DFT results

Calculations on Ba1 N4 Sn2 Sr1 (I-4) with rev-vdW-DF2 yield an average volume per atom of 18.2 Å3/atom.
With SCAN, we obtain for Ti2HfCN2 (I4/mmm) a mean density of states in a window of roughly ±0.2 eV centred on EF of 0.358 states/eV per atom.
Calculations on Co1 Mn3 Si4 Tb2 (C222) with DFT (PBEsol) yield a mean density of states in a window of roughly ±0.4 eV centred on EF of 1.798 states/eV per atom, a degree of spin polarisation around EF of -70.49 %, a max. Γ phonon freq. (computed cell) of 432.1 cm^-1, a largest local magnetic moment (spin contribution) of 5.938 μB and a mixing energy relative to TbMn2Si2 and TbCo2Si2 in the I4/mmm structure of 21.89 meV atom⁻¹.
With r2SCAN+rVV10, we obtain for Cd2 Ta1 Ti1 (P4/mmm) a heat of formation of 0.10 eV/atom.
Calculations on Pd7Ni (Fm-3m) with DFT (PBEsol) yield a mean density of states in a window of roughly ±0.2 eV centred on EF of 1.791 states/eV per atom, a degree of spin polarisation around EF of -37.45 %, a GH of 65.48 GPa, a polycrystalline Young's modulus (Hill) of 177.4 GPa, an elastic tensor component C11 of 255.2 GPa and an elastic tensor component C12 of 177.1 GPa.
Calculations on Ag1 C4 N4 Pt1 (Cmcm) with mTASK yield a mean density of states in a window of roughly ±0.4 eV centred on EF of 0.268 states/eV per atom.
Calculations on ordered Mg0.5Hg0.5Se (P3m1) with HSE06 hybrid DFT yield a computed direct band gap of 0.976 eV.
Calculations on Mg3Ca (Pm-3m) with DFT-LDA (remark: doubtful) yield a Fermi-surface average of vF of 7.005 10⁵ m/s.
With DFT (PBEsol), we obtain for Ba4 P1 Pd1 (P2/m) an average volume per atom of 45.9 Å3/atom.
With DFT (PBEsol), we obtain for Al5 As1 Ga1 N5 (R3) a static dielectric constant κ of 11.3.
Calculations on In3 Sn1 Zn2 (P4/mmm) with SOGGA yield a heat of formation of 0.08 eV/atom.
Calculations on ordered In0.75Ga0.25Sb (P-43m) with r2SCAN meta-GGA yield a lattice parameter along the a axis of 6.452 Å, a D_calc of 5.572 g cm⁻³ and a mean nearest-neighbor separation of 2.744 Å.
Calculations on AgAl3As2Te2 (P-4m2) (+1.6% biaxial strain in the (100) plane) with r2SCAN meta-GGA (remark: doubtful) yield a static dielectric constant κ of 10.1.
With HISS, we obtain for ZrRuAuZn (Pmmm) (on the lattice of ZrRuRhZn) a mean density of states in a window of roughly ±0.2 eV centred on EF of 0.481 states/eV per atom and a Fermi-surface average of vF of 4.277 10⁵ m/s.
Calculations on Li2 S4 Sn1 Zn1 (I-42m) with r2SCAN+D3(BJ) (remark: doubtful: it includes the strain energy of another functional's geometry) yield a heat of formation of -1.11 eV/atom.
Calculations on In3 Sr2 Zn1 (Cm) (fixed Sr2MgIn3 cell) with r2SCAN meta-GGA yield a total EPC strength λ of 0.363 and an electron mean free path (EMFP) at 300 K of 7.161 nm.
Calculations on S1 Sc1 (P-6m2) (fixed ScSe cell) with DFT-LDA yield a mean density of states in a window of roughly ±0.2 eV centred on EF of 1.438 states/eV per atom and a Fermi-surface average of vF of 2.086 10⁵ m/s.
Calculations on Be1 Cd1 Se4 Zn2 (Cm) with r2SCAN meta-GGA yield a D_calc of 5.203 g cm⁻³, a mean nearest-neighbor separation of 2.371 Å, a lattice parameter along the a axis of 13.31 Å, a lattice constant b of 3.981 Å, a lattice parameter c of 6.941 Å and a lattice parameter β (conventional cell) of 99.64 degrees.
With HSE06+BSE, we obtain for CsH2PO3S (Cm) a lowest direct exciton binding energy of 1.235 eV, an energy of the first bright exciton of 4.659 eV and a n(589 nm) with excitonic effects of 1.777.
With r2SCAN meta-GGA, we obtain for Ag2HgGeS4 (I-42m) a D_calc of 5.533 g cm⁻³, a mean nearest-neighbor separation of 2.357 Å, a lattice parameter along the a axis of 5.629 Å, a lattice parameter c of 11.69 Å and a mean distance between the sulfur site and the 4 closest atoms of 2.476 Å. In the lab, Ag2HgGeS4 (orthorhombic) shows a density of 5.629 g/cm³ (X-ray density).
With HSE06 hybrid DFT, we obtain for Ag1 Pt2 Ta1 (I4/mmm) (fixed HfPt2Ag cell) a mean density of states in a window of roughly ±0.2 eV centred on EF of 0.366 states/eV per atom and a Fermi-surface average of vF of 2.378 10⁵ m/s.
Calculations on Pd4 Ta1 W1 (P4/mmm) with EAM (force field) (remark: doubtful: it relaxed to a cell whose proportions differ from the given one's by over 8%) yield an elastic tensor component C11 of 262.0 GPa, an elastic tensor component C12 of 71.09 GPa, an elastic tensor component C13 of 128.9 GPa, an elastic tensor component C33 of 185.9 GPa and an elastic tensor component C44 of 49.92 GPa.
Calculations on Be1 Mg1 Se2 (I-42d) with DFT-LDA yield a mh* (harmonic average over directions) of 0.464 m₀.
Calculations on Au1 Ca4 Cu3 Ga2 (Cm) (-1% biaxial strain parallel to (001)) with PET-MAD-S 1.6 (machine-learned potential) yield a softest optical mode frequency at q = 0 (negative if unstable) of 61.48 cm^-1.
With r2SCAN meta-GGA, we obtain for Al6 Cu1 Ir1 Ti1 (P4mm) a mean density of states in a window of roughly ±0.2 eV centred on EF of 0.371 states/eV per atom.
With PET-OMAD-S (machine-learned potential), we obtain for ordered Rb0.75Li0.25I2 (Cm) a softest optical mode frequency at q = 0 (negative if unstable) of -106.5 cm^-1.
With PET-OMat-S (machine-learned potential), we obtain for N1 Zn1 Zr2 (Cmcm) a heat of formation of -1.10 eV/atom.
Calculations on ordered Hf1.5Ti0.5Rh (P4/mmm) with DFT (PBEsol) (remark: without LO-TO splitting) yield a maximum zone-center phonon frequency (no LO-TO splitting) of 241 cm^-1.
With r2SCAN+rVV10, we obtain for Cs2 Li1 Mn2 Na1 Te4 (C222) (remark: not the ground state) a magnetic moment of 1.00 μ_B/atom.
With B1WC, we obtain for Hg1 Mg1 O3 Zn1 (P2/m) a computed electronic band gap of 2.04 eV.
Calculations on Bi2 Cu1 O6 Ru1 (R3) (P = 2 GPa) with DFT-LDA (remark: not the ground state; doubtful) yield an average volume per atom of 11.7 Å3/atom.
With SCAN+rVV10, we obtain for Au1 Sb2 (Pnnm) an average volume per atom of 25.6 Å3/atom. When Au1 Sb2 (Fm-3m) is measured, the volume is 24.57 Å³/atom (diffraction).